First-principles data

1. BaIn₂O₄ (No. 139), on the lattice of SrIn2O4: DSH calculated energy gap 3.27 eV [experiment: unstrained BaIn2O4 (monoclinic, P21/c): band gap 2.8 eV (powder, diffuse reflectance)]